Formula & Space group & System & Method & Remark & Result & experiment \\
\hline
C34H24S2 & C2/c & - & r2SCAN+D3(BJ) & doubtful: two programs disagree under rVV10 & unit cell dimension c 17.60 Å & a = 27.808, b = 5.522, c = 17.863 Å (93.1 K, X-ray diffraction, on the paper's own axes) \\
Mo3Te4 & R-3 & -1.6% biaxial strain in the (11-20) plane & r²SCAN & - & unit cell dimension c 11.71 Å; volumetric mass density 7.280 g/cm^3; average nearest-neighbor distance 2.709 Å; minimum distance from Te to its nearest neighbors 2.729 Å; largest Te–ligand distance in the first coordination shell 2.904 Å; strain along the (11-20) plane normal 1.600 % & unstrained Mo3Te4 (R-3): a = 10.2, c = 11.65 Å \\
tetragonal TaRu & - & under biaxial strain of -0.5% in the (100) plane & r²SCAN & - & unit cell dimension c 3.380 Å; volumetric mass density 14.91 g/cm^3; average nearest-neighbor distance 2.739 Å; minimum distance from Ru to its nearest neighbors 2.739 Å; largest Ru–ligand distance in the first coordination shell 3.380 Å; strain along the (100) plane normal 0.500 % & unstrained TaRu (L1_0, P4/mmm): density 14.83 g/cm³; unstrained TaRu (P4/mmm): a = 3.155, c = 3.206 Å (diffraction) \\
ordered Cd0.5Zn0.5S0.5Se0.5 & P63mc & under biaxial strain of -1% in the (10-10) plane & HSE06 & - & unit cell dimension c 13.26 Å; volumetric mass density 4.991 g/cm^3; average nearest-neighbor distance 2.416 Å; minimum distance from Cd to its nearest neighbors 2.523 Å; largest Cd–ligand distance in the first coordination shell 2.640 Å; strain along the (10-10) plane normal 0.954 % & - \\
BaNiO3 & P63mc & +1% biaxial strain in the (10-10) plane & PBEsol & - & unit cell dimension c 4.838 Å; volumetric mass density 6.170 g/cm^3; average nearest-neighbor distance 2.057 Å; minimum distance from Ba to its nearest neighbors 2.797 Å; largest Ba–ligand distance in the first coordination shell 3.560 Å; strain along the (10-10) plane normal -0.496 % & unstrained BaNiO3 (P63mc): c = 4.83 Å \\
MnPd & P4/mmm & P = 6 GPa & PBEsol & not the ground state; doubtful & unit cell dimension c 3.402 Å; largest Mn–ligand distance in the first coordination shell 2.861 Å & MnPd (P4/mmm) at ambient pressure: a = 2.877, c = 3.585 Å (diffraction) \\
Ti8SiC3 & R-3m & under biaxial strain of -1.2% in the (10-10) plane & r²SCAN & - & unit cell dimension c 15.94 Å; volumetric mass density 4.236 g/cm^3; average nearest-neighbor distance 2.129 Å; minimum distance from C to its nearest neighbors 2.097 Å; largest C–ligand distance in the first coordination shell 2.165 Å; strain along the (10-10) plane normal 0.773 % & - \\
2H-cuprous aluminate & - & under uniaxial strain of +0.8% in the [11-20] direction & HSE06 & - & unit cell dimension c 11.30 Å; volumetric mass density 5.066 g/cm^3; average nearest-neighbor distance 1.876 Å; minimum distance from Cu to its nearest neighbors 1.866 Å; largest Cu–ligand distance in the first coordination shell 1.866 Å; average Poisson strain -0.120 % & unstrained CuAlO2 (delafossite, 2H, P63/mmc): a = 2.863, c = 11.314 Å; unstrained CuAlO2 (rhombohedral, R-3m): density 5.104 g/cm³ (X-ray) \\
ordered Pd4Se0.5S0.5 & P-4 & under uniaxial strain of -0.8% in the [100] direction & r²SCAN & - & unit cell dimension c 5.686 Å; volumetric mass density 10.40 g/cm^3; average nearest-neighbor distance 2.405 Å; minimum distance from Se to its nearest neighbors 2.447 Å; largest Se–ligand distance in the first coordination shell 2.549 Å; average Poisson strain 0.308 % & - \\
BaAs2Cl8 & C2/m & - & r2SCAN+D3(BJ) & doubtful & unit cell dimension c 7.366 Å & - \\
Mn2Ni3 & R-3m & under biaxial strain of -2.4% in the (10-10) plane & PBEsol & - & unit cell dimension c 29.32 Å; volumetric mass density 9.465 g/cm^3; average nearest-neighbor distance 2.369 Å; minimum distance from Mn to its nearest neighbors 2.351 Å; largest Mn–ligand distance in the first coordination shell 2.463 Å; strain along the (10-10) plane normal 2.032 % & - \\
GeSc4STe6 & P-3m1 & - & r2SCAN+rVV10 & doubtful: two programs disagree under rev-vdW-DF2 & unit cell dimension c 23.49 Å & - \\
chalcopyrite zinc germanium arsenide & - & under uniaxial strain of +0.8% in the [100] direction & HSE06 & - & unit cell dimension c 11.18 Å; volumetric mass density 5.244 g/cm^3; average nearest-neighbor distance 2.448 Å; minimum distance from As to its nearest neighbors 2.440 Å; largest As–ligand distance in the first coordination shell 2.470 Å; average Poisson strain -0.244 % & unstrained ZnGeAs2 (chalcopyrite, I-42d): a = 5.67, c = 11.14 Å, density 5.32 g/cm³ \\
hcp Ar & P63/mmc & - & HSE06+D3 & doubtful: two programs disagree under rVV10 & unit cell dimension c 6.416 Å & a = 3.76, c = 6.141 Å (β (hcp, Mg type)) \\
Mn3N & P6322 & under biaxial strain of -1.6% in the (10-10) plane & r²SCAN & - & unit cell dimension c 4.448 Å; volumetric mass density 6.568 g/cm^3; average nearest-neighbor distance 1.946 Å; minimum distance from N to its nearest neighbors 1.942 Å; largest N–ligand distance in the first coordination shell 1.959 Å; strain along the (10-10) plane normal 1.121 % & - \\
C11b Cr2Al & - & under uniaxial strain of -2% in the [100] direction & r²SCAN & - & unit cell dimension c 8.691 Å; volumetric mass density 5.926 g/cm^3; average nearest-neighbor distance 2.433 Å; minimum distance from Cr to its nearest neighbors 2.344 Å; largest Cr–ligand distance in the first coordination shell 2.344 Å; average Poisson strain 0.541 % & unstrained Cr2Al (C48 type, I4/mmm): a = 3.004, c = 8.647 Å; unstrained Cr2Al (I4/mmm): density 5.633 g/cm³ (X-ray) \\
SiO2 (silicon dioxide) & I41/amd & under uniaxial strain of -1% in the [100] direction & r²SCAN & - & unit cell dimension c 42.14 Å; volumetric mass density 1.675 g/cm^3; average nearest-neighbor distance 1.609 Å; minimum distance from O to its nearest neighbors 1.598 Å; largest O–ligand distance in the first coordination shell 1.623 Å; average Poisson strain 0.295 % & unstrained SiO2 (phase not stated): density 2.6 g/cm³ (298 K) \\
SbAlF6 & R-3 & - & r²SCAN & doubtful & unit cell dimension c 13.98 Å & - \\
AgCuHgSnTe4 & I-4 & under uniaxial strain of +1.5% in the [100] direction & r²SCAN & - & unit cell dimension c 12.42 Å; volumetric mass density 6.467 g/cm^3; average nearest-neighbor distance 2.665 Å; minimum distance from Hg to its nearest neighbors 2.871 Å; largest Hg–ligand distance in the first coordination shell 2.872 Å; average Poisson strain -0.594 % & - \\
Ti2Co3Ni2Al3 & P4mm & P = 8 GPa & PBEsol & doubtful & unit cell dimension c 14.73 Å; largest Ni–ligand distance in the first coordination shell 2.844 Å & - \\
Ta4Mo3 & I4/mmm & under uniaxial strain of -1% in the [100] direction & r²SCAN & - & unit cell dimension c 22.73 Å; volumetric mass density 14.26 g/cm^3; average nearest-neighbor distance 2.772 Å; minimum distance from Mo to its nearest neighbors 2.760 Å; largest Mo–ligand distance in the first coordination shell 2.798 Å; average Poisson strain 0.347 % & - \\
Li4CuBr5 & R3m & under uniaxial strain of -1% in the [11-20] direction & HSE06 & - & unit cell dimension c 50.59 Å; volumetric mass density 3.310 g/cm^3; average nearest-neighbor distance 2.513 Å; minimum distance from Cu to its nearest neighbors 2.488 Å; largest Cu–ligand distance in the first coordination shell 2.501 Å; average Poisson strain 0.324 % & - \\
COTe & R3m & under uniaxial strain of +2% in the [11-20] direction & HSE06+D3 & - & unit cell dimension c 6.307 Å; volumetric mass density 2.815 g/cm^3; average nearest-neighbor distance 1.413 Å; minimum distance from C to its nearest neighbors 1.157 Å; largest C–ligand distance in the first coordination shell 1.157 Å; average Poisson strain -0.349 % & - \\
NbWFe2Co8 & P-4m2 & under biaxial strain of +2.25% in the (100) plane & PBEsol & - & unit cell dimension c 13.29 Å; volumetric mass density 10.17 g/cm^3; average nearest-neighbor distance 2.404 Å; minimum distance from Co to its nearest neighbors 2.222 Å; largest Co–ligand distance in the first coordination shell 2.396 Å; strain along the (100) plane normal -1.774 % & - \\
Ba2LaTaO6 & R-3 & under biaxial strain of -1% in the (11-20) plane & HSE06 & - & unit cell dimension c 14.64 Å; volumetric mass density 7.207 g/cm^3; average nearest-neighbor distance 2.173 Å & - \\
TlPtBiO6 & P312 & under biaxial strain of +0.8% in the (10-10) plane & r²SCAN & - & unit cell dimension c 4.700 Å; volumetric mass density 9.726 g/cm^3; average nearest-neighbor distance 2.051 Å; minimum distance from Bi to its nearest neighbors 2.133 Å; largest Bi–ligand distance in the first coordination shell 2.141 Å; strain along the (10-10) plane normal -0.685 % & - \\
TiMo3 & R-3m & -3% biaxial strain in the (11-20) plane & r²SCAN & - & unit cell dimension c 2.707 Å; volumetric mass density 9.140 g/cm^3; average nearest-neighbor distance 2.629 Å; minimum distance from Mo to its nearest neighbors 2.629 Å; largest Mo–ligand distance in the first coordination shell 2.746 Å; strain along the (11-20) plane normal 3.431 % & - \\
PtPd2Cu9 & P4/mmm & -3% uniaxial strain along [100] & r²SCAN & - & unit cell dimension c 11.19 Å; volumetric mass density 10.92 g/cm^3; average nearest-neighbor distance 2.580 Å; minimum distance from Pd to its nearest neighbors 2.579 Å; largest Pd–ligand distance in the first coordination shell 2.638 Å; average Poisson strain 1.334 % & - \\
Be8CoIrAl2 & P-4m2 & under uniaxial strain of -1% in the [100] direction & r²SCAN & - & unit cell dimension c 12.05 Å; volumetric mass density 5.779 g/cm^3; average nearest-neighbor distance 2.223 Å; minimum distance from Al to its nearest neighbors 2.453 Å; largest Al–ligand distance in the first coordination shell 2.641 Å; average Poisson strain 0.127 % & - \\
C7H3F2P & P21/m & - & r2SCAN+D3(BJ) & doubtful: two programs disagree under rVV10 & unit cell dimension c 11.46 Å & - \\
Li4NI & P4/nmm & - & rev-vdW-DF2 & doubtful & unit cell dimension c 3.930 Å & - \\
MoCuAl2 & P4/mmm & +1.2% biaxial strain in the (100) plane & r²SCAN & - & unit cell dimension c 3.548 Å; volumetric mass density 6.325 g/cm^3; average nearest-neighbor distance 2.643 Å; minimum distance from Mo to its nearest neighbors 2.643 Å; largest Mo–ligand distance in the first coordination shell 2.811 Å; strain along the (100) plane normal -1.611 % & - \\